According to r2SCAN+U, MgO6Ta2 (Pc) has a bulk modulus of 130 GPa. Measurements on MgO6Ta2 (P42/mnm) find a bulk modulus of 205.8 GPa (powder, high-pressure synchrotron X-ray diffraction).

At the r²SCAN level, YFe4Al (F-43m) shows a bulk modulus of 81 GPa.

According to r²SCAN, LaNbO6Ti (P3) has a bulk modulus of 140 GPa.

According to r²SCAN, Ba2P2Se6 (P21/c) has a bulk modulus of 25 GPa.

At the r2SCAN+rVV10 level, Ca3Pd2 (I4/mmm) shows a bulk modulus of 41 GPa.

According to r²SCAN, AuV2S4 (Imm2) has a bulk modulus of 59 GPa.

According to r2SCAN+rVV10, LuYO2(O2) (Cm) has a bulk modulus of 169 GPa.

At the r2SCAN+rVV10 level, Sc2GeTe (R-3m) shows a bulk modulus of 74 GPa.

At the r²SCAN level, GeNV3 (Cmcm) shows a bulk modulus of 210 GPa.

At the r²SCAN level, Ca2O3Sr (P-3m1) shows a bulk modulus of 108 GPa.

According to r²SCAN, Al3RhTb2 (R-3m) has a bulk modulus of 103 GPa.

According to r²SCAN, GeHfMo (Pnma) has a bulk modulus of 188 GPa.